tetragonal W₂Nb₂CN (P4mm); DFT (PBE); density of states N(E) averaged over approximately E_F ± 0.2 eV: 0.350 states/eV per atom
hexagonal ZrNb₂C (P6₃/mmc), at the lattice parameters of Nb₂InC; DFT (PBEsol); density of states N(E) averaged over approximately E_F ± 0.2 eV: 0.988 states/eV per atom
AlB2-type TiB₂; DFT (PBE); density of states N(E) averaged over approximately E_F ± 0.2 eV: 0.136 states/eV per atom; direction-averaged Drude plasma frequency: 3.539 eV; ħω_p,ab: 3.639 eV; Drude plasma energy ħω_p along the c axis: 3.330 eV; mean ρ_0 × λ over crystal directions: 23.25 10⁻¹⁶ Ω m²; basal-plane ρλ: 21.18 10⁻¹⁶ Ω m²
hexagonal RuAl (P6₃/mmc); DFT (r2SCAN); density of states N(E) averaged over approximately E_F ± 0.2 eV: 0.470 states/eV per atom; average Fermi velocity: 6.621 10⁵ m/s; shear modulus (VRH average): 110.3 GPa; Young's modulus (Voigt–Reuss–Hill average): 281.2 GPa; elastic stiffness constant C11: 328.2 GPa; elastic stiffness constant C12: 113.0 GPa [experimental value: RuAl (Pm-3m): shear modulus 106 GPa (polycrystal, experimental column of Table 8), Young's modulus 267 GPa]
cubic Mo (Im-3m), under an applied pressure of 10 GPa; DFT (LDA); density of states N(E) averaged over approximately E_F ± 0.2 eV: 0.620 states/eV per atom; average Fermi velocity: 8.324 10⁵ m/s; direction-averaged Drude plasma frequency: 9.447 eV; mean ρ_0 × λ over crystal directions: 5.385 10⁻¹⁶ Ω m² [experimental value: Mo (Im-3m): product of resistivity and mean free path 6.2 10⁻¹⁶ Ω m² (film, 295 K, by Fuchs' model, Fuchs-Sondheimer fit of resistivity against thickness); Mo (Im-3m) at ambient pressure: plasma energy 7.2 eV (295 K, Drude fit)]
anti-NiAs-type NbN; DFT (PBEsol); density of states N(E) averaged over approximately E_F ± 0.2 eV: 0.202 states/eV per atom; average Fermi velocity: 4.722 10⁵ m/s; shear modulus (VRH average): 212.4 GPa; Young's modulus (Voigt–Reuss–Hill average): 528.0 GPa; elastic stiffness constant C11: 621.7 GPa; elastic stiffness constant C12: 224.6 GPa [experimental value: NbN (hexagonal epsilon, P63/mmc): shear modulus 201 GPa (ceramic, 300 K, ultrasonic measurements); NbN (ε, hexagonal, P63/mmc): Young's modulus 480 GPa]
cubic GaRh₃Y (Pm-3m); DFT (PBEsol); density of states N(E) averaged over approximately E_F ± 0.2 eV: 0.976 states/eV per atom; shear modulus (VRH average): 33.24 GPa; Young's modulus (Voigt–Reuss–Hill average): 92.43 GPa; elastic stiffness constant C11: 331.3 GPa; elastic stiffness constant C12: 44.82 GPa; elastic stiffness constant C44: 4.11 GPa
tetragonal ZrTi₂C₃ (I4/mmm); DFT (PBEsol); density of states N(E) averaged over approximately E_F ± 0.2 eV: 0.141 states/eV per atom; shear modulus (VRH average): 175.0 GPa; Young's modulus (Voigt–Reuss–Hill average): 424.6 GPa; elastic stiffness constant C11: 476.5 GPa; elastic stiffness constant C12: 147.3 GPa; elastic stiffness constant C13: 111.9 GPa